Calculated properties

Compound & Symmetry & Case & Theory & Remark & Result & experimental value \\
\hline
tetragonal ordered Zr$_{0.25}$Ti$_{0.75}$O$_2$ & P$\bar{4}$m2, #115 & -0.75% uniaxial strain along [110] & DFT (PBEsol) & - & calculated band gap 2.07 eV & - \\
monoclinic ordered NbAs$_{0.25}$P$_{0.75}$ & C2, #5 & - & BLYP & - & density of states within about 0.2 eV of the Fermi energy 0.191 states/eV per atom & - \\
tetragonal ordered In$_{0.5}$Ga$_{0.5}$Te & I4/mcm, #140 & +1.2% biaxial strain in the (001) plane & DFT (PBEsol) & without LO-TO splitting & maximum zone-center phonon frequency (no LO-TO splitting) 219 1/cm & - \\
altaite (lead(II) telluride) & - & - & hybrid DFT (HSE06) & - & calculated minimum direct energy gap 1.010 eV & smallest direct gap 0.32 eV (rocksalt, 300 K) \\
monoclinic NbLaBa$_2$O$_6$ & C2/m, #12 & - & DFT (PBE) & - & calculated minimum direct energy gap 3.119 eV & - \\
trigonal GaIn$_2$P$_3$ & P3m1, #156 & - & PET-OMat-S (machine-learned potential) & - & average volume per atom 24.6 A^3/atom & - \\
ordered Ta$_{0.75}$Nb$_{0.25}$S$_2$ & - & 2D sheet, +3% biaxial strain in its plane & DFT (PBEsol) & - & mean distance to the closest neighbouring atom 2.480 Å; distance between the outermost atomic planes 3.075 Å; minimum distance from S to its nearest neighbors 2.472 Å; largest S–ligand distance in the first coordination shell 2.508 Å & - \\
monoclinic Si$_8$C$_7$Ge & Pm, #6 & - & DFT (r2SCAN) & - & E$_{form}$ -0.09 eV/atom & - \\
orthorhombic HfSnS$_3$ & Pnma, #62 & -2% uniaxial strain along [010] & SevenNet-l3i5 (machine-learned potential) & - & strain-induced change in total energy 2.470 meV atom⁻¹; tension-positive uniaxial stress -1.585 GPa & - \\
HgZnSe2 & R3m & -1% biaxial strain in the (0001) plane & Stillinger-Weber (force field) & - & average volume per atom 25.0 A^3/atom & - \\
rhombohedral ordered ZnS$_{0.8}$Se$_{0.2}$ & R3m, #160 & - & DFT (PBE) & - & electron effective mass m* 0.15 mₑ & - \\
Ta2Nb2TiC5 & Cm & - & DFT (PBE) & - & density of states within about 0.2 eV of the Fermi energy 0.310 states/eV per atom & - \\
Ge2SnN4 & Pm & - & DFT (PBE) & - & average volume per atom 14.2 A^3/atom & - \\
orthorhombic TiTa$_3$C$_4$ & Pmmm, #47 & +3% uniaxial strain along [010] & PET-MAD-S 1.6 (machine-learned potential) & - & strain-induced change in total energy 15.60 meV atom⁻¹; tension-positive uniaxial stress 14.80 GPa & - \\
hexagonal ordered Zr$_{0.5}$Ti$_{0.5}$N & P$\bar{6}$m2, #187 & - & DFT (PBE) & - & length of lattice vector a 3.076 Å; unit-cell parameter c 5.313 Å; ρ$_{calc}$ 6.376 g/cm3; mean distance to the closest neighbouring atom 2.198 Å & - \\
hexagonal CuBaP & P6$_3$/mmc, #194 & +1% uniaxial strain along [0001] & DFT-LDA & - & length of lattice vector a 4.078 Å; unit-cell parameter c 9.243 Å; ρ$_{calc}$ 5.784 g/cm3; mean distance to the closest neighbouring atom 2.669 Å; minimum distance from Ba to its nearest neighbors 3.299 Å; largest Ba–ligand distance in the first coordination shell 3.299 Å & unstrained CuBaP (P63/mmc): a = 4.239 Å (X-ray diffraction) \\
tetragonal calcium dihydride & P4$_2$/mnm, #136 & - & DFT (r2SCAN) & - & calculated band gap 3.30 eV & - \\
zinc-blende Si$_{0.5}$Ge$_{0.5}$ & - & +3.6% shear strain between [110] and [001] & Tersoff (force field) & - & strain-induced change in total energy 5.982 meV atom⁻¹; shearing stress 2.497 GPa & - \\
rhombohedral Bi$_2$Te$_2$Se & R$\bar{3}$m, #166 & -4.5% biaxial strain in the (0001) plane & PBE+D3(BJ) & without LO-TO splitting & maximum zone-center phonon frequency (no LO-TO splitting) 162 1/cm & unstrained Bi2Te2Se (ordered tetradymite, quintuple layers Te-Bi-Se-Bi-Te, R-3m): highest zone-centre phonon 154.6 cm⁻¹ (single crystal, 10 K, Raman scattering) \\
rhombohedral CdPbSSe & R3m, #160 & - & PBEsol0 & - & calculated band gap 2.57 eV & - \\
SnSiO4 & C2 & - & GLLB-SC & - & calculated minimum direct energy gap 5.901 eV & - \\
monoclinic Al$_2$GaP$_3$ & Cm, #8 & - & HSE06@PBE & - & calculated band gap 2.39 eV & - \\
orthorhombic PbSi$_2$CGe$_2$ & Imm2, #44 & - & vdW-DF-cx & - & density of states within about 0.2 eV of the Fermi energy 0.381 states/eV per atom & - \\
trigonal Ga$_2$ZnNi & P$\bar{3}$m1, #164 & at 4 GPa & DFT (PBEsol) & - & density of states at the Fermi energy 0.475 states/eV per atom; average v$_F$ 8.297 10⁵ m/s & - \\
tetragonal vanadium(IV) oxide & I4$_1$/amd, #141 & - & DFT (PBEsol) & - & ρ$_{calc}$ 4.279 g/cm3; mean distance to the closest neighbouring atom 1.910 Å; length of lattice vector a 3.749 Å; unit-cell parameter c 9.161 Å; average of the 6 shortest interatomic distances from the V site 1.915 Å & VO2 (P21/c): density 4.65 g/cm³ (specific gravity) \\
tetragonal Co$_6$TaTi & P4/mmm, #123 & - & PET-OMat-S (machine-learned potential) & - & elastic stiffness c44 158.2 GPa & - \\
trigonal ordered W$_{0.5}$Mo$_{0.5}$Se$_{1.5}$Te$_{0.5}$ & P3m1, #156 & - & DFT-LDA & - & calculated band gap 0.62 eV & - \\
Cu3Au-type Cu$_3$Pt & - & - & DFT (PBE) & - & density of states within about 0.2 eV of the Fermi energy 0.442 states/eV per atom; G$_H$ 55.58 GPa; aggregate Young's modulus Y (VRH) 150.2 GPa; elastic stiffness c11 209.0 GPa; elastic stiffness c12 148.0 GPa; elastic stiffness c44 83.07 GPa & - \\
hexagonal WSSe & P$\bar{6}$m2, #187 & - & SCAN & - & electron effective mass m* 0.41 mₑ & - \\
monoclinic TiHf$_2$GeSi$_4$ & Pm, #6 & +2.4% uniaxial strain along [010] & DFT (PBE) & - & largest Hf–ligand distance in the first coordination shell 3.127 Å; ⟨ε$_⊥$⟩ -0.735 % & - \\
monoclinic SnHfS$_3$O & Cm, #8 & +3.6% uniaxial strain along [010], other dimensions held & HSE06@PBE & - & calculated minimum direct energy gap 1.464 eV & - \\
marcasite-type FeSe2 & Pnnm & +1.2% uniaxial strain along [010] & PET-OMat-S (machine-learned potential) & - & average volume per atom 16.7 A^3/atom & unstrained FeSe2 (Pnnm): volume 16.52 Å³/atom (198 K, diffraction) \\